Calculated properties

Compound  Space group  System  experiment  Theory  Remark  Result
HfVO4  P21, No. 4  FM  -  mBJ  -  max. atomic spin moment m_s 0.901 μ_B
Rb2PbCdBr6  P4/mmm  -  -  AM05  -  average volume per atom 38.2 Å³/atom
ordered Ta0.2Nb0.8As  C2/m, No. 12  -  -  MACE-MPA-0 (machine-learned potential)  without LO-TO splitting  ω_max(Γ) 227 1/cm
IrCuHg2  P4/mmm  -  -  DFT-PBE  -  average volume per atom 17.0 Å³/atom
V2Al5  P4/mbm, No. 127  ε = +1% along [100], all other strain components zero  -  MACE-MPA-0 (machine-learned potential)  -  energy relative to the unstrained structure 1.130 meV per atom; uniaxial stress (+ tensile, − compressive) 2.283 GPa
HfTiAs2Br2  -  sheet, +1% biaxial strain in its plane  -  DFT-PBE  -  energy relative to the unstrained structure 1.270 meV per atom; mean in-plane 2D stress (positive = tensile) 0.615 N/m
C15 MgZn2  -  -1% (001) biaxial strain  unstrained MgZn2 (P63/mmc): volume = 16.23 Å³/atom (diffraction)  DFT-PBE  -  average volume per atom 16.0 Å³/atom
fcc Al  -  -  shear modulus = 24.5 GPa, Young's modulus = 70 GPa (thin rod), Poisson's ratio = 0.34 (bulk), longitudinal speed of sound = 6.4 km/s (plate (bulk) velocity)  DFT-r2SCAN  -  near-Fermi-level density of states (DOS, window half-width ≈ 0.2 eV) 0.358 states/eV per atom; average v_F 14.84 10⁵ m/s; isotropic shear modulus μ (Hill approximation) 40.91 GPa; Young's modulus E in the Hill approximation 107.1 GPa; ν_VRH 0.308; polycrystalline P-wave velocity 7.234 km s⁻¹